DFT results

Nb4CN3 (space group P3m1), P3m1 order with 12% unlike pairs
functional: r²SCAN+D3(BJ)-ATM
formation energy per atom: -1.02 eV per atom

Ca₂PbF₆ (space group #164)
functional: PBEsol
remark: doubtful: it includes the strain energy of another functional's geometry
formation energy per atom: -3.39 eV per atom

Cs₂Sr₂Cl₃Br₃ (space group #115)
functional: PBEsol
formation energy per atom: -2.22 eV per atom

BaCuSnO₄ (space group #107)
functional: MACE-MPA-0 (machine-learned potential)
formation energy per atom: -1.53 eV per atom

LaNi₂SnGe (space group #107)
functional: PBE
formation energy per atom: -0.59 eV per atom

ScGe₂SbSe₅ (space group #156)
functional: LDA
remark: doubtful: it includes the strain energy of another functional's geometry
formation energy per atom: -0.63 eV per atom

CoCuAl₂ (space group #123)
functional: SevenNet-0 (machine-learned potential)
formation energy per atom: -0.44 eV per atom

Zr₅CN₄ (space group #166)
functional: PET-MAD-S 1.6 (machine-learned potential)
formation energy per atom: -1.82 eV per atom

Sc₄AlInN₆ (space group #6)
functional: MACE-MPA-0 (machine-learned potential)
formation energy per atom: -1.41 eV per atom

CeIr₃B₂ (space group #191)
functional: PBEsol
formation energy per atom: -0.67 eV per atom

ReWS₂Se₂ (space group #187)
functional: PBE+D3(BJ)
formation energy per atom: -0.47 eV per atom

Pb₂AlTaO₆ (space group #123)
functional: PBEsol
formation energy per atom: -2.31 eV per atom

IrNiGe (space group #38)
functional: PBEsol
formation energy per atom: -0.16 eV per atom

Rh₃Co₃Al₂ (space group #187)
functional: r²SCAN
remark: doubtful: it includes the strain energy of another functional's geometry
formation energy per atom: -0.32 eV per atom

HgFe₂S₄ (space group #227)
functional: PBEsol
formation energy per atom: -0.36 eV per atom

Zr₃TiN₂ (space group #74), Ima2 ordering
functional: PET-MAD-S 1.6 (machine-learned potential)
formation energy per atom: -1.40 eV per atom

InGaNAs (space group #156)
functional: optB88-vdW
formation energy per atom: 0.10 eV per atom

Ti₃WIrCu₅ (space group #38)
functional: BLYP
formation energy per atom: -0.10 eV per atom

Ni6Al2BiSb (space group Pmm2)
functional: r²SCAN
formation energy per atom: -0.08 eV per atom

CdSbTe₃ (space group #12)
functional: revPBE+D3(BJ)
remark: doubtful: it includes the strain energy of another functional's geometry
formation energy per atom: 0.03 eV per atom

Ag₃AsO₃ (space group #161)
functional: MACE-MPA-0 (machine-learned potential)
formation energy per atom: -0.63 eV per atom

CoNiSi₂ (space group #31)
functional: r²SCAN
formation energy per atom: -0.46 eV per atom

SRO (SrRuO₃) (space group #74)
functional: revPBE
remark: doubtful: it includes the strain energy of another functional's geometry
formation energy per atom: -1.61 eV per atom

In₃GaAsSb₃ (space group #25)
functional: PBE
formation energy per atom: -0.14 eV per atom

LiZnN (space group P-43m)
functional: revPBE+D3(BJ)
formation energy per atom: -0.30 eV per atom
observed: LiZnN (F-43m): formation enthalpy = -137 kJ/mol (powder, high-temperature oxide melt drop solution calorimetry)

Li₇ZrO₆ (space group #146)
functional: SevenNet-0 (machine-learned potential)
formation energy per atom: -2.10 eV per atom

In2BiSe4 (space group P4/nnc)
functional: r²SCAN
formation energy per atom: -0.61 eV per atom

SnSSe (space group #187)
functional: PBE+D3(BJ)
formation energy per atom: -0.19 eV per atom

BaSrHf2O6 (space group Fm-3m)
functional: PBE
formation energy per atom: -3.37 eV per atom

HfZrGe₂O₈ (space group #82)
functional: SevenNet-l3i5 (machine-learned potential)
formation energy per atom: -2.55 eV per atom

Be₅Sc (space group #191)
functional: PBE
formation energy per atom: -0.19 eV per atom

Ba₂Pd₄PAs₃ (space group #99)
functional: PBE
formation energy per atom: -0.76 eV per atom